Crystal	Space group	Case	Method	Result	lab value
Tl$_{2}$VO$_{2}$F$_{3}$	Cm	-	r2SCAN meta-GGA	crystallographic density D$_{x}$ 6.07 g/cm³; cohesive energy E$_{c}$ 4.46 eV per atom	-
Ba2LaN2Cl	Cm	no spin	r2SCAN+rVV10	formation energy -1.61 eV per atom	-
Th$_{3}$CTe	Cmcm	-	r2SCAN meta-GGA	magnetization M 0.00 μ_B/atom	-
Ca8Si19O40F12	P2	-	r2SCAN meta-GGA	theoretical band gap 4.93 eV	-
Ag$_{2}$ZnTeI$_{2}$	P6$_{3}$mc	-	r2SCAN+rVV10	crystallographic density D$_{x}$ 5.74 g/cm³; E$_{compound}$ − E$_{competing}$ phases 49 meV atom⁻¹; cohesive energy E$_{c}$ 2.57 eV per atom	-
Ba$_{2}$GaGeN	P2$_{1}$/m	-	r2SCAN+rVV10	V/N 26.6 Å³ per atom	volume 26.90 Å³/atom (diffraction)
K$_{2}$NbO$_{3}$(OH)	Cm	-	DFT (PBEsol)	formation energy -2.14 eV per atom	-
CdI$_{3}$	Pmmn	-	r2SCAN+rVV10	theoretical band gap 0.00 eV	-
orthorhombic Mn₂CeB₆	Immm, #71	-	DFT (PBE)	V/N 9.1 Å³ per atom	-
Au$_{2}$InPb$_{3}$	P-4m2	-	r2SCAN meta-GGA	formation energy -0.10 eV per atom	-
Ra3Au	R-3c	-	anisotropic Eliashberg theory in PBEsol	superconducting transition temperature from anisotropic Eliashberg theory 0.0 K	-
KNa$_{2}$Zn$_{2}$Sb$_{4}$	P4/nmm	-	r2SCAN meta-GGA	photon-energy span of the optically clear window above the lowest-lying plasmon mode 0.00 eV; width of the photon-energy interval showing hyperbolic behaviour 0.90 eV; C* value in CIELAB colour space 16; L* value 59; a* 4; b* component in CIE L*a*b* color space -16	-
NaGaTeSe	Cc	-	HSE06 hybrid DFT	theoretical band gap 2.59 eV	-
Pd2HfIn	Fm-3m	-	r2SCAN meta-GGA	V/N 17.5 Å³ per atom	-
Zr$_{4}$CON$_{2}$	I4/mmm	-	r2SCAN meta-GGA	theoretical band gap 0.00 eV	-
KAcO2	P63/mmc	-	PBEsol, of the electrons alone, at long wavelengths	refractive index (RI) 1.914; birefringence 0.199	-